Simulation summary

| compound | symmetry | case | method | volume [Å³ per atom] | lab value |
|---|---|---|---|---|---|
| TiNb2 | P63/mmc | - | HISS | 17.9 | - |
| rhombohedral Bi2Te3 | R-3m | -1.5% uniaxial strain along [11-20] | r²SCAN+D3(BJ) | 34.8 | unstrained Bi2Te3 (R-3m): volume 33.95 Å³/atom (diffraction) |
| rhombohedral ordered K0.5Na0.5BaBr3 | No. 146 | -1.5% biaxial strain in the (0001) plane | PET-OMat-S (machine-learned potential) | 40.8 | - |
| CdZnS2 | P-4m2 | at 1.5 GPa | Stillinger-Weber (force field) | 21.7 | - |
| monoclinic ordered Ba0.5Sr0.25Ca0.25Se | No. 10 | - | PET-MAD-S 1.6+D3(BJ) (machine-learned potential) | 31.8 | - |
| tetragonal Mg2LaAgF8 | No. 139 | - | PBEsol | 12.6 | - |
| tetragonal ordered LiIn0.5Al0.5Se2 | No. 82 | - | PET-MAD-S 1.6 (machine-learned potential) | 24.8 | - |
| orthorhombic Nb4Mo3Ni | No. 47 | - | MACE-MPA-0 (machine-learned potential) | 16.4 | - |